First-principles data

When CuCaP (P63/mmc) is calculated with DFT (LDA), the electronic density of states near the Fermi level (within about 0.2 eV) is 0.166 states/eV per atom.

We ran r²SCAN+rVV10 on mitrofanovite Pt3Te4 and found that its lowest optical phonon frequency at Γ (imaginary shown as negative) is 37.13 cm-1.

We ran PET-OMAD-S (machine-learned potential) on Hf4Au4InGa3 (P-43m) and found that its lowest optical phonon frequency at Γ (imaginary shown as negative) is 81.07 cm-1.

We ran DFT-PBEsol on CsCl2 (I4/mmm) (-1.5% uniaxial deformation along [100], cell otherwise fixed) and found that its lowest optical phonon frequency at Γ (imaginary shown as negative) is 20.46 cm-1, its direction-averaged optical dielectric constant is 3.260 and its zero-frequency electronic refractive index (directional average) is 1.806.

When TiAuZn (P4mm) is calculated with SOGGA, the electronic density of states near the Fermi level (within about 0.2 eV) is 0.885 states/eV per atom, the electron spin polarization in an energy window around E_F is -5.09 % and the maximum site-projected spin moment is 0.198 μ_B.

We ran r²SCAN+D3(BJ) on ScHBr2 (P63/mmc) (at the lattice parameters of LuHBr2) and found that its computed minimum direct band gap is 2.907 eV.

When RhNaTl2F6 (Fm-3m) is calculated with DFT-PBEsol, the mass per unit volume is 7.113 g/cm³, the mean distance to the closest neighbouring atom is 2.210 Å, the cell length a is 8.461 Å and the ⟨d⟩ from the Tl site to its 12 NNs is 2.995 Å. When RhNaTl2F6 (Fm-3m) is measured, the density is 7 g/cm³ (elpasolite, powder) and a = 8.526 Å (diffraction).

When two-layer pseudowollastonite (CaSiO3) (+2.4% uniaxial deformation along [001], cell otherwise fixed) is calculated with M06-SX, the computed band gap E_g is 6.7 eV.

We ran r²SCAN+rVV10 on CoB (Pnma) (+1.5% biaxial strain in the (010) plane) and found that its cell volume per atom is 8 Å³ per atom. Experiment gives unstrained CoB (Pnma) a volume of 7.86 Å³/atom (diffraction).

We ran SevenNet-l3i5 (machine-learned potential) on TiNiC (P-62m) and found that its E_f is -0.3 eV/atom.

We ran r²SCAN+D3(BJ) on Ta3S2 (I4/mmm) (remark: doubtful: two programs disagree under rVV10) and found that its cell parameter along the c axis is 15.60 Å.

When Hg3Cd3Se5Te (P3m1) (biaxial ε_∥ = -0.5%, (10-10) plane) is calculated with HISS, the cell volume per atom is 29 Å³ per atom.

We ran DFT-r2SCAN on Al3PtCu2 (Cmmm) and found that its mass per unit volume is 8.221 g/cm³, its mean distance to the closest neighbouring atom is 2.589 Å, its cell length a is 3.566 Å, its lattice parameter b is 11.92 Å, its cell parameter along the c axis is 3.831 Å and its ⟨d⟩ from the Cu site to its 12 NNs is 2.675 Å.

When TlSbF4 (C2) (biaxial ε_∥ = -2%, (001) plane) is calculated with DFT-HSE06, the computed minimum direct band gap is 5.476 eV.

We ran DFT-HSE06 on PbMg2Se2S (C2/m) and found that its cell volume per atom is 22 Å³ per atom.

When NiCoZrHf (Amm2) (biaxial ε_∥ = +2%, (001) plane) is calculated with DFT-HSE06, the computed band gap E_g is 0.0 eV.

When Zr2SnSe3S3 (P1) is calculated with rVV10, the cell volume per atom is 25 Å³ per atom.

When AuNi3Fe2 (P4/mmm) (at the lattice parameters of Fe2Ni3Cu) is calculated with DFT-PBEsol, the electronic density of states near the Fermi level (within about 0.2 eV) is 0.712 states/eV per atom, the electron spin polarization in an energy window around E_F is -32.15 % and the maximum site-projected spin moment is 2.477 μ_B.

When RuTaK2O6 (Fm-3m) is calculated with SevenNet-0 (machine-learned potential) (remark: not the ground state), the longitudinal acoustic velocity (polycrystalline average) is 7.083 km/s, the shear sound speed (polycrystalline) is 3.969 km/s and the θ_D from elastic constants is 564.3 K.

When AlAsO4 (P21) is calculated with DFT-PBEsol, the cell volume per atom is 17 Å³ per atom. When AlAsO4 (P3121) is measured, the volume is 13.68 Å³/atom (diffraction).

We ran DFT (LDA) on GaCuPd2 (P4/mmm) and found that its E_f is -0.5 eV/atom.

We ran DFT-PBEsol on Ga2CuRh4Cr (P4/mmm) (at a pressure of 7.5 GPa) and found that its magnetic moment is 0.0 μB/atom.

We ran SevenNet-0 (machine-learned potential) on TaTi3N (Pm-3m) and found that its bulk modulus K is 128 GPa.

We ran r²SCAN+D3(BJ) on KSnFI2 (P21/m) (-3% biaxial strain in the (001) plane) and found that its E_strained − E_unstrained is 6.224 meV/atom and its average in-plane normal stress (+ tensile, − compressive) is -1.109 GPa.

We ran DFT-PBEsol on Al3W3Nb2TaTi3 (Imm2) and found that its lowest optical phonon frequency at Γ (imaginary shown as negative) is 81.77 cm-1.

When AlCrMnW (F-43m) is calculated with PBEsol+DMFT, the largest persistent d-electron local moment in the paramagnet is 0.890 μ_B, the max. instantaneous d moment is 2.103 μ_B and the quasi-particle mass in units of the bare band mass is 1.846.

When TlIn3H4O4 (P1) is calculated with HISS, the computed minimum direct band gap is 1.717 eV.

When ordered GaSe0.75S1.25 (P1) (biaxial ε_∥ = -2.4%, (001) plane) is calculated with DFT-r2SCAN (remark: without LO-TO splitting), the highest Γ-point phonon frequency is 410 cm-1.

We ran DFT-HSE06 on Pd3Na2O4 (Immm) (+2% axial strain in the [001] direction) (remark: without LO-TO splitting) and found that its highest Γ-point phonon frequency is 614 cm-1.

We ran DFT-PBEsol on CuAgSb (F-43m) (biaxial ε_∥ = -4.5%, (001) plane) and found that its cell volume per atom is 18 Å³ per atom.

When Si3C (P3m1) (at a pressure of 10 GPa) is calculated with DFT-PBEsol, the electronic density of states near the Fermi level (within about 0.2 eV) is 0.322 states/eV per atom, the average Fermi velocity is 6.688 10⁵ m/s, the direction-averaged ω_p is 5.767 eV, the unscreened plasma energy in the basal plane is 6.288 eV, the Drude plasma frequency for light polarized along c is 4.550 eV and the orientation-averaged ρλ product is 11.49 10⁻¹⁶ Ω m².

When Ag4CaBaS4 (C2/m) is calculated with SOGGA, the conduction-band effective mass is 0.14 m_e.